First-principles data

* OsAl₂B₂ (space group P4/mbm, no. 127): optB86b-vdW heat of formation -0.24 eV per atom
* Hf3VN (space group Pm-3m): PET-OMat-S (machine-learned potential) isotropic shear modulus μ (Hill approximation) 84.45 GPa, aggregate Young's modulus Y (VRH) 214.6 GPa, elastic stiffness constant C11 263.0 GPa, elastic stiffness constant C12 102.1 GPa, elastic stiffness constant C44 87.23 GPa, νH 0.270
* BaZrPbO₅ (space group C2/c, no. 15): N12-SX theoretical Eg 2.72 eV
* ZrPdGe (space group P6₃mc, no. 186): hybrid DFT (HSE06) isotropic aggregate VS 2.866 km s⁻¹, Debye characteristic temperature from elastic data 366.1 K
* NdYIn₂Al₄ (space group P4/mmm, no. 123): DFT (PBEsol) V/N 20.8 Å³/atom
* NbRu₅Si₄ (space group P4/mmm, no. 123): DFT (PBEsol) DOS near EF (about ±0.2 eV) 0.389 states/eV per atom
* HfZrSiO₆ (space group P3m1, no. 156), same cell size and shape as HfZrTiO₆: r2SCAN+rVV10 conduction-band effective mass 1.58 m₀
* Pb₄Hg₂Se₅Te (space group P3̄m1, no. 164): DFT (PBEsol) heat of formation -0.38 eV per atom
* SrCd₂As₂ (space group P3̄m1, no. 164), +0.8% uniaxial strain parallel to [0001]: DFT (PBEsol) theoretical Eg 0.16 eV
* beta-Lu₂Si₂O₇, [001]–[010] shear strain: +1.12%: hybrid DFT (HSE06) mean nearest-neighbour (NN) spacing 1.731 Å, shortest Si–neighbor distance in the first coordination shell 1.623 Å, maximum distance from Si to its first-shell neighbors 1.632 Å
* CuZr₂Sb₃ (space group P4̄m2, no. 115): DFT (PBEsol) lattice parameter a 3.879 Å, cell length c 8.552 Å, mass density 7.890 g cm⁻³, mean nearest-neighbour (NN) spacing 2.859 Å, shortest Zr–neighbor distance in the first coordination shell 2.917 Å, maximum distance from Zr to its first-shell neighbors 3.071 Å; vs measured: a = 3.94 Å (powder X-ray diffraction)
* HfZr₄N₅ (space group I4/mmm, no. 139), biaxially strained by +1.5% in the (110) plane: DFT (PBEsol) DOS near EF (about ±0.2 eV) 0.329 states/eV per atom, strain-induced change in total energy 9.966 meV/atom, average in-plane normal stress (+ tensile, − compressive) 9.054 GPa
* WCu₃ (space group Pmmn, no. 59), same cell size and shape as WNi₃: DFT (PBEsol) DOS near EF (about ±0.4 eV) 0.745 states/eV per atom
* MgTi₄Ag₂Zn (space group R3̄m, no. 166): hybrid DFT (HSE06) (remark: doubtful) V/N 17.5 Å³/atom
* Fe2Ir4Au3 (space group C2/m): DFT (LDA) magnetization M 0.66 μB per atom
* Ti3TaAl2N2 (space group P-3m1), P-3m1 order with 17% unlike pairs: PET-OMat-S (machine-learned potential) isotropic shear modulus μ (Hill approximation) 107.5 GPa, aggregate Young's modulus Y (VRH) 262.6 GPa, maximum zone-centre phonon frequency ω_max of the modelled cell 587.5 cm^-1, E − E(P3m1 ordering) 0.862 meV/atom, νH 0.222, longitudinal wave velocity of the polycrystalline aggregate 6.931 km s⁻¹
* Ti₃MoAl₂ (space group Cmmm, no. 65): SevenNet-l3i5 (machine-learned potential) heat of formation -0.36 eV per atom
* V₂MoS₂Se₄ (space group P3m1, no. 156): HSEsol theoretical Eg 0.81 eV
* LiScHfCoCu₂Al₃ (space group Pm, no. 6): DFT (PBEsol) lowest Γ-point phonon frequency excluding acoustic modes (imaginary reported as negative) 96.15 cm^-1
* Fe₃Al₂Ga (space group P3̄m1, no. 164): PET-OMat-S (machine-learned potential) bulk elastic modulus 167 GPa
* InAlN₂ (space group Pmc2₁, no. 26): DFT (PBEsol) longitudinal wave velocity of the polycrystalline aggregate 7.018 km s⁻¹, isotropic aggregate VS 3.797 km s⁻¹, Debye characteristic temperature from elastic data 540.0 K
* Co₂S₃ (space group R3̄c, no. 167), same cell size and shape as Mn₂S₃: DFT (PBEsol) mean nearest-neighbour (NN) spacing 2.250 Å, ⟨d⟩ from the Co site to its 6 NNs 2.278 Å
* InAlPSb (space group P3m1, no. 156): DFT (PBEsol) heat of formation -0.18 eV per atom
* FeTeCl₇ (space group P1, no. 1): TASK maximum site-projected spin moment 4.027 μ_B